First-principles data

formula, symmetry, case, method, remark, result, observed
Cu3Ge (copper germanide), "Pm-3m, cubic", -, PBEsol, -, "near-Fermi-level density of states (DOS, window half-width ≈ 0.4 eV) 0.330 states/eV per atom", -
Li3H3N2, "Pm, monoclinic", "neutral V(H) center (site 1 of 2), supercell of 32 atoms", PBEsol, -, net μ_spin per cell 1 Bohr magnetons; largest atomic spin magnetic moment 0.544 Bohr magnetons, -
TiCuSn4(101) surface, "P4/mcc, tetragonal", d_slab = 6.3 Å, PBEsol, -, "near-Fermi-level density of states (DOS, window half-width ≈ 0.2 eV) 0.681 states/eV per atom", -
SnGe11, "Pmm2, orthorhombic", "neutral V(Ge) center (site 3 of 7), supercell of 24 atoms", optB88-vdW, -, "near-Fermi-level density of states (DOS, window half-width ≈ 0.4 eV) 0.210 states/eV per atom", -
Ca2Pd3NiAs4, "P-4m2, tetragonal", -, HSE06, -, "near-Fermi-level density of states (DOS, window half-width ≈ 0.4 eV) 0.383 states/eV per atom", -
TiFeP, "P-62m, hexagonal", "Se(P) center (next to 3 Fe and 6 Ti), 1 out of 9", r2SCAN+SOC, -, ΔE_sub 1.6 eV, -
MgPtSi, "Pnma, orthorhombic", "Sn(Si) center, 1 out of 16", PBEsol, -, ΔE_sub 0.7 eV, -
RbSbF3Br(010) surface, "P-1, triclinic", d_slab = 13.6 Å, PBEsol, -, calculated energy band gap 3.8 eV, -
Ge4SSe3, Pc, "neutral Ge vacancy (site 2 of 4), 32-atom cell", rVV10, -, calculated widest DOS gap near the Fermi level E_F 0.814 eV; calculated energy gap between occupied and unoccupied states 0.111 eV, "GeS0.25Se0.75 (alloy, Pnma): band gap 1.27 eV (nanostructure, diffuse reflectance)"
Na2TlPO4, "I-42m, tetragonal", -, HSE06, -, calculated direct band gap 4.745 eV, -
FeIr5(010) surface, "Cm, monoclinic", d_slab = 8.1 Å, HSE06, -, "near-Fermi-level density of states (DOS, window half-width ≈ 0.2 eV) 0.620 states/eV per atom; spin polarization near E_F 2.82 %; largest atomic spin magnetic moment 3.672 Bohr magnetons", -
Mn2SCl2, C2/m, "neutral Cl-on-S antisite, 30-atom cell", HSE06, doubtful, net μ_spin per cell 0.000 Bohr magnetons; largest atomic spin magnetic moment 4.477 Bohr magnetons, -
MoSSe, "Pnnm, orthorhombic", "2D form, 2L", LDA, -, orientationally averaged effective hole mass (harmonic average) 1.410 m0, -
Ru2Ir2CuAl3, "R-3m, rhombohedral", -, PBEsol, -, a 4.201 Å; unit-cell parameter c 20.54 Å; ρ_calc 11.60 g/cc; ⟨d_NN⟩ 2.547 Å; minimum distance between any two atoms 2.525 Å, -
SrCa5Pt3Li3, "Cm, monoclinic", -, HSE06, -, formation energy from the elements -0.5 eV atom⁻¹, -
Mg14MnGa, P-6m2, "neutral Mn-on-Mg antisite (next to 2 Ga and 10 Mg), 48-atom cell, from the pure elements", LDA, doubtful: it includes the strain energy of another functional's geometry, defect formation enthalpy ΔH_f 1.6 eV, -
orthorhombic SrCuO2, -, "Nb(Cu) center, 1 out of 8", AM05, doubtful: it includes the strain energy of another functional's geometry, ΔE_sub -3.9 eV, -
AuTlS2(100) surface, "P4/mbm, tetragonal", d_slab = 3.7 Å, r2SCAN, -, valence band maximum below the vacuum level 5.2 eV, -
zeta-Cu10Sn3, "P63/m, hexagonal", "Au(Cu) center (site 2 of 4), 1 out of 20", HSEsol, -, "near-Fermi-level density of states (DOS, window half-width ≈ 0.4 eV) 0.178 states/eV per atom", -
Ti3FeAl3Si2, "P-62m, hexagonal", -, r2SCAN, -, formation energy from the elements -0.5 eV atom⁻¹, -
Sc2HfIn, "P4/mmm, tetragonal", -, mBEEF, -, calculated energy band gap 0.0 eV, -
delafossite copper indium oxide, "R-3m, rhombohedral", "Mo(In) center, 1 out of 7", PBEsol, -, net μ_spin per cell 2.927 Bohr magnetons; largest atomic spin magnetic moment 2.254 Bohr magnetons, -
gamma-trititanium pentoxide, -, -, PBEsol+U, "doubtful: the average over energy may be far from the value at the Fermi level itself, and can even change the other way", "near-Fermi-level density of states (DOS, window half-width ≈ 0.4 eV) 0.453 states/eV per atom", -
Ir4Ag2Rh, "Cmcm, orthorhombic", -, rev-vdW-DF2, doubtful: it includes the strain energy of another functional's geometry, "energy of mixing ΔE_mix (reference states: Ir4Rh3 and Ir4Ag3, both in space group I4/mmm) 112.4 meV atom⁻¹", -
MgTiN2(11-20) surface, "R-3m, rhombohedral", d_slab = 4.5 Å, HSE06, -, valence band maximum below the vacuum level 4.3 eV, -
Mg6ZnAl, Cmmm, -, HSE06, -, calculated energy band gap 0.0 eV, -
Ti3MoNi2, "P4/mmm, tetragonal", "neutral Ti(Ni) center, 24-atom simulation cell, with respect to the elemental phases", BLYP, doubtful: it includes the strain energy of another functional's geometry, defect formation enthalpy ΔH_f 1.5 eV, -
MnB, Cmcm, -, AM05, -, "near-Fermi-level density of states (DOS, window half-width ≈ 0.4 eV) 0.684 states/eV per atom; spin polarization near E_F 27.70 %; largest atomic spin magnetic moment 1.670 Bohr magnetons", -
MgAu2Bi(110) surface, "P4/mmm, tetragonal", d_slab = 12.1 Å, HSE06, doubtful, "near-Fermi-level density of states (DOS, window half-width ≈ 0.2 eV) 0.257 states/eV per atom", -
TeSe, P212121, -, r2SCAN, doubtful: it includes the strain energy of another functional's geometry, formation energy from the elements 0.1 eV atom⁻¹, -
LN-type zinc metatitanate, -, "Mo(Zn) center, 1 out of 8", vdW-DF2, -, net μ_spin per cell 2 Bohr magnetons, -
Rb5Cl4I, I4/mmm, -, PBEsol, -, formation energy from the elements -1.9 eV atom⁻¹, -